DFT results

Q: What does DFT-r2SCAN give for PrZn3WN5 [P1]?
A: The average volume per atom is 13.9 Å^3/atom.

Q: What does DFT-r2SCAN give for Li₃WO₄(OH) [P1̄]?
A: The average volume per atom is 9.1 Å^3/atom.

Q: What does DFT-PBEsol give for the cobalt nickel palladium arsenide Co₂Ni₂PdAs [Cmcm]?
A: The average volume per atom is 12.0 Å^3/atom.

Q: What does DFT-r2SCAN give for the potassium titanium telluride KTiTe₂ [P2/c]?
A: The average volume per atom is 30.4 Å^3/atom.

Task: estimate the r2SCAN+U result for Cu3Mo2O9 [P-1].
Answer: average volume per atom 13.4 Å^3/atom
When Cu3Mo2O9 (Pna21) is measured, the volume is 13.74 Å³/atom (diffraction).

Task: estimate the DFT-r2SCAN result for the copper silicide Cu₅Si₃ [P3̄].
Answer: average volume per atom 13.5 Å^3/atom

Task: estimate the r2SCAN+rVV10 result for NdAlBi₂ intermetallic [P6/mmm].
Answer: average volume per atom 28.7 Å^3/atom

Q: What does DFT-r2SCAN give for Sc₂SbSe [Pmmn]?
A: The average volume per atom is 23.4 Å^3/atom.